* CaIrPd (Imma): PET-OMAD-S (machine-learned potential) shear modulus (Hill average) 59.22 GPa, Young's modulus (Hill average) 155.3 GPa, Poisson's ratio (Hill average) 0.311, longitudinal speed of sound in a polycrystal 4.532 km/s, transverse speed of sound in a polycrystal 2.373 km/s, elastic Debye temperature 302.5 K
* rock-salt BaTe: BLYP mean electron effective mass 0.37 electron masses
* NaTl2TaO4 (Cm): SevenNet-l3i5 (machine-learned potential) lowest optical phonon at the zone centre (negative if imaginary) 35.39 cm⁻¹
* NiRh2 (Immm), on the lattice of IrRh2: MS2 computed band gap 0.00 eV
* RbAgPtF6 (P312): r2SCAN+D3(BJ)-ATM mean electronic relative permittivity 2.281, long-wavelength refractive index (mean over directions) 1.510, birefringence (extraordinary less ordinary index) -0.125
* ordered Ga0.2In0.8As0.6P0.4 (R3m): GFN1-xTB (tight binding) lowest optical phonon at the zone centre (negative if imaginary) 15.91 cm⁻¹
* Pb2Mg2SeSTe2 (Pm): DD-RSH-CAM+SOC computed band gap 0.98 eV
* Ba2IrCu (R3m): r2SCAN lattice constant a 4.389 Å, lattice constant c 25.45 Å, density 6.224 g/cm³, mean distance to the nearest neighbour 2.887 Å, shortest distance from Cu to its first shell of neighbours 2.534 Å, longest distance from Cu to its first shell of neighbours 2.534 Å
* BeZn4S5 (I-4m2): PET-MAD-S 1.6 (machine-learned potential) elastic constant C44 52.80 GPa, Poisson's ratio (Hill average) 0.288, longitudinal speed of sound in a polycrystal 5.838 km/s, transverse speed of sound in a polycrystal 3.185 km/s, elastic Debye temperature 399.9 K
* SiBr4 (I-42m), P = 1 GPa: r2SCAN+rVV10 computed band gap 4.43 eV
* ordered TiPtS1.5Se2.5 (Pm), +2.25% [001] uniaxial strain, lateral dimensions fixed: optB88-vdW density of states within about 0.4 eV of the Fermi level 0.254 states/eV per atom, energy relative to the unstrained cell 0.681 meV/atom, uniaxial stress, positive in tension 0.609 GPa
* W2GaC (R3m), lattice fixed to that of V2GaC: HSE06 density of states within about 0.2 eV of the Fermi level 0.386 states/eV per atom, mean Fermi velocity 5.268 10⁵ m/s
* ordered Hg0.25Mg0.75Te0.5Se0.5 (Amm2): PBEsol formation energy -0.78 eV per atom
* V3MoO6 (R3): PBEsol net magnetic moment 0.31 μB per atom
* SbAsO4 (I41/a): PET-OMAD-S (machine-learned potential) lowest optical phonon at the zone centre (negative if imaginary) -53.01 cm⁻¹
* ordered SrS0.25Se0.75 (P4/mmm): PBEsol (remark: doubtful) mean electron effective mass 0.37 electron masses
* Ga3BNSb3 (Cm): PBEsol elastic Debye temperature 236.4 K
* TiPt2Al (Fm-3m): mBEEF formation energy -1.11 eV per atom
* SrMg2Ag3 (P6/mmm): r2SCAN+SOC density of states within about 0.4 eV of the Fermi level 0.433 states/eV per atom
* Ti4ZnInN2 (P-6m2), -1% [1-100] uniaxial strain: AM05 density of states within about 0.2 eV of the Fermi level 0.482 states/eV per atom
* LiTlZrF6 (P312), -1.5% biaxial strain in the (0001) plane: PBEsol static dielectric constant 9.7
* beta-PtO2, -3% [001] uniaxial strain: AM05 volume 10.7 Å³ per atom
* Na2NiO2 (P-3m1): vdW-DF volume 14.8 Å³ per atom [lab value: Na2NiO2 (Cmc21): volume = 11.84 Å³/atom (diffraction)]
* CaAl2Sb2 (R-3m): PBEsol (remark: without LO-TO splitting) highest zone-center phonon frequency 396 cm⁻¹
* rock-salt InAs, (001) in-plane biaxial strain of -1%: vdW-DF3-opt2 density of states within about 0.2 eV of the Fermi level 0.577 states/eV per atom, mean Fermi velocity 8.391 10⁵ m/s, energy relative to the unstrained cell 2.676 meV/atom, mean in-plane stress, positive in tension -1.744 GPa
* MgZnSc4O8 (R3m), on the lattice of MgZnGa4O8: HSE06 computed band gap 5.71 eV
* CaLa2ZrO6 (R-3): MACE-MPA-0 (machine-learned potential) lowest optical phonon at the zone centre (negative if imaginary) 92.73 cm⁻¹
* CsKS (F-43m): RPA@r2SCAN formation energy -1.26 eV per atom
* Cd2Fe3Si (R-3m), (0001) in-plane biaxial strain of +2.4%: PBEsol+DMFT largest lasting moment of a d shell in the paramagnet 1.987 μB, largest instantaneous moment of a d shell 2.380 μB, mass enhancement of the quasiparticles 5.334
* AgAlSiSe4 (I-4): MS-B86bl computed smallest direct gap 2.488 eV
* In2AlP2As (P3m1), -0.5% biaxial strain in the (0001) plane: GFN1-xTB (tight binding) energy relative to the unstrained cell 0.461 meV/atom, mean in-plane stress, positive in tension -0.611 GPa
* Rb5NaS2Te (P4/mmm): HSE06 computed band gap 2.52 eV